With AM05, we obtain for ZrTiGe2 (Amm2) (-1.5% uniaxial strain along [100]) a calculated band gap of 0.00 eV.
With DFT (PBE), we obtain for Ga1 In1 O7 Zn4 (#194) (+2.4% (0001) biaxial strain) a volume of 12.7 Å³ per atom.
Calculations on Co3 In2 Mn3 N2 (#47) with DFT (PBEsol) yield a volume of 11.1 Å³ per atom.
Calculations on CSi3 (P3m1) (+1% biaxial strain in the (0001) plane, other dimensions held) with r2SCAN+rVV10 yield a density of states within about 0.2 eV of the Fermi level of 0.140 states/eV per atom.
With DFT (PBEsol), we obtain for C1 K4 Mo1 O6 (#5) a density of 2.994 g/cm³, a mean distance to the nearest neighbour of 1.914 Å, a lattice constant a of 12.00 Å, a lattice constant b of 5.974 Å, a lattice constant c of 6.623 Å and a β of the conventional cell of 122.7 °.
With WC, we obtain for C3 Hf1 Ta2 (#139) (under uniaxial strain of +1.6% in the [100] direction, other dimensions fixed) a density of states within about 0.2 eV of the Fermi level of 0.288 states/eV per atom.
Calculations on Li8SeS3 (Pm-3m) with revPBE yield a hole mass (harmonic mean over directions) of 0.704 m_e.
Calculations on Ag1 Pt2 Zn1 (#123) with DFT (PBE) yield an elastic constant C13 of 141.4 GPa, an elastic constant C33 of 188.2 GPa, an elastic constant C44 of 62.70 GPa, a Poisson's ratio (Hill average) of 0.360, a longitudinal speed of sound in a polycrystal of 3.908 km/s and a transverse speed of sound in a polycrystal of 1.825 km/s.
With PET-OMat-S (machine-learned potential), we obtain for Al4 C5 Hf1 Zr1 (#160) (-2.4% (0001) biaxial strain) a volume of 11.6 Å³ per atom.
Calculations on Hf1 Mg4 N8 Si2 Sn1 (#1) with DFT (PBE) (remark: doubtful) yield a hole mass (harmonic mean over directions) of 2.534 m_e.
With SevenNet-l3i5 (machine-learned potential), we obtain for As1 Bi4 I1 O4 (#12) (+1.5% axial strain in the [100] direction) an energy relative to the unstrained cell of 0.866 meV/atom and a uniaxial stress, positive in tension of 0.864 GPa.
Calculations on Al1 N5 Sc3 Y1 (#160) with MACE-MPA-0+D3(BJ) (machine-learned potential) (remark: without LO-TO splitting) yield a highest zone-center phonon frequency of 668 cm⁻¹.
With SevenNet-0 (machine-learned potential), we obtain for Ba2 O6 Ru1 Ta1 (#225) a volume of 13.8 Å³ per atom.
With DFT (PBE), we obtain for C4 Mg8 Mn2 Zn3 (#65) a volume of 14.2 Å³ per atom.
As measured, unstrained RuAs2 (Pnnm) has a volume of 16.61 Å³/atom (diffraction). Calculations on marcasite-type RuAs2 (+2.4% (001) biaxial strain) with DFT (PBE) yield a volume of 18.0 Å³ per atom.
With GFN1-xTB (tight binding), we obtain for Se8 Ta1 Ti1 Zr2 (#12) (-1.5% (100) biaxial strain) (remark: doubtful: it relaxed to a cell whose proportions differ from the given one's by over 8%) a volume of 20.9 Å³ per atom.